Simulation summary

Ga$_{3}$Al$_{2}$As$_{4}$Sb [Imm2] was studied in PET-OMAD-S (machine-learned potential), where its lowest ω$_{opt}$(Γ) (< 0 if imaginary) equals 52.56 cm-1.
Ga$_{3}$Te$_{2}$Se [Cm] was studied in MACE-MPA-0+D3(BJ) (machine-learned potential), where its volume per atom equals 28 Å³ per atom.
Within PBE0@PBE, a neutral silicon interstitial (Si$_\text{i}$) in α-Si$_{3}$N$_{4}$ (28-atom supercell) (remark: doubtful) is found to have a theoretical largest eigenvalue gap in the neighborhood of the Fermi level of 2.416 eV. Measurements on undoped Si3N4 (P31c) find an optical gap of 5.6 eV (powder, diffuse reflectance edge).
Within PET-OMat-S+D3(BJ) (machine-learned potential), K2Na2H4Se3S [Cm] is found to have a VRH shear modulus G of 5.92 GPa, a VRH-averaged elastic modulus E of 15.73 GPa, a maximum zone-centre vibrational frequency of the computational cell of 2560 cm-1, an alloy formation enthalpy from the Pm parent compounds KNaH$_{2}$S$_{2}$ and KNaH$_{2}$Se$_{2}$ of 3.220 meV per atom, a VRH Poisson's ratio of 0.329 and an aggregate compressional wave velocity V$_{P}$ of 3.006 km/s.